| formula | symmetry | experiment | theory | computed band gap [eV] |
|---|---|---|---|---|
| Li2SnS3 | C2/c | band gap 2.38 eV (monoclinic) | HSE06 | 2.3 |
| NaLa6OsI12 | R-3 | - | HSE06 | 1.2 |
| lanthanum bismuth oxide La4Bi2O | I4/mmm, no. 139 | - | r²SCAN | 0.0 |
| strontium calcium titanium oxide SrCa3Ti4O12 | Pm, no. 6 | - | HSE06 | 3.9 |
| lithium magnesium phosphide LiMgP | P-43m, no. 215 | LiMgP (cubic MgAgAs type (C1b, half-Heusler), F-43m): band gap 2.3 eV (powder, 300 K, UV-Vis diffuse reflectance) | HSE06 | 2.3 |
| Y3P2Se | C2/m | - | r²SCAN | 0.0 |
| scandium indium sulfide Sc2InS4 | C2/m, no. 12 | - | r²SCAN | 1.0 |
| strontium aluminum arsenide Sr3Al2As4 | Pnma, no. 62 | - | HSEsol | 1.9 |
| zirconium aluminum nitride Zr3Al3N | Fd-3m, no. 227 | - | HSE06 | 0.0 |
| potassium aluminum oxide K3AlO3 | C2/m, no. 12 | - | HSE06 | 4.6 |
| magnesium cadmium tin phosphide MgCdSn2P4 | I-4, no. 82 | - | G0W0 with spin-orbit coupling | 1.7 |
| C15 ScNi2 | - | - | r²SCAN | 0.0 |
| Cd4BeTe5 | I-4 | - | r²SCAN | 1.6 |
| iron iridium oxide FeIrO4 | I4_1md, no. 109 | - | HSE06 | 0.6 |
| ZnSnNb2O8 | C2/c | - | DD-RSH-CAM with spin-orbit coupling | 5.7 |
| intermetallic KCaBi | P4/nmm, no. 129 | - | HSE06 | 1.4 |
| sodium copper oxide Na3CuO2 | P4_2/mnm, no. 136 | - | r²SCAN | 1.8 |
| hafnium telluride HfTe4 | P2_1/m, no. 11 | - | HSE06 | 0.7 |
| Ag2ZnSiS4 | I-4 | Ag2ZnSiS4 (Pc): optical gap 3.28 eV (at an unstated temperature, by diffuse reflectance spectroscopy) | HSE06 | 2.9 |
| strontium niobium oxide Sr3Nb4O12 | Im-3, no. 204 | - | HSE06 | 0.0 |
| lithium titanium oxide Li2Ti4O9 | C2/m, no. 12 | - | r2SCANh | 4.5 |
| magnesium vanadium oxide Mg2VO3 | P-3m1, no. 164 | - | r²SCAN | 2.0 |
| strontium copper thorium selenide Sr2Cu2ThSe5 | C2/m, no. 12 | - | HSE06 | 1.3 |
| orthorhombic Sr2Ge | Pnma | - | G0W0 with spin-orbit coupling | 0.9 |
| cubic perovskite RbPaO3 | - | - | HSE06 | 5.0 |
| Ag2CdSiSeS3 | Cm, no. 8 | - | HSE06 with spin-orbit coupling | 1.9 |
| Cu2Al2TeSe3 | C2, no. 5 | - | HSE06 | 2.1 |
| Cu2ZnSnTe2Se2 | P1, no. 1 | - | r²SCAN | 0.2 |
| zirconium tungsten nitride Zr3WN6 | Iba2, no. 45 | - | r²SCAN | 1.8 |
| zirconium oxide Zr5O2 | C2/m, no. 12 | - | r²SCAN | 0.0 |
| indium tin bromide InSnBr3 | R3c, no. 161 | - | DD-r2SCANH with spin-orbit coupling | 3.7 |
| MgAlO(BO3) | Pnma | - | GW (G0W0@r2SCAN) | 8.1 |